Calculated properties

| crystal | space group | system | measured | theory | net magnetic moment μ [μB/atom] |
|---|---|---|---|---|---|
| GaCoMn2 | F-43m, cubic | +2.4% equibiaxial strain in (111), other strain components zero | unstrained GaCoMn2 (F-43m): saturation moment per atom = 0.495 μB (polycrystal, 5 K, SQUID) | MS-PBEl | 2.00 |